Simulation summary

Task: estimate the HSE06@PBE result for tetragonal strontium acetylide [I4/mmm, No. 139].
Answer: theoretical band gap 2.92 eV

Task: estimate the PBE result for Mn3FeGe4 [R3, No. 146].
Answer: theoretical band gap 0.00 eV

Q: What does PBEsol give for Ba2SrTi3O9 [Cm] (+2.25% biaxial strain in the (001) plane, other dimensions held)?
A: The theoretical band gap is 2.23 eV.

Task: estimate the GFN1-xTB (tight binding) result for ordered MoSe0.5S1.5 [P3m1, No. 156] (+0.8% isotropic strain within the (0001) plane) (remark: doubtful: it relaxed to a cell whose proportions differ from the given one's by over 8%).
Answer: theoretical band gap 0.65 eV
Experiment gives MoSe0.5S1.5 (alloy, P63/mmc) an optical gap of 1.79 eV (1 layer, photoluminescence).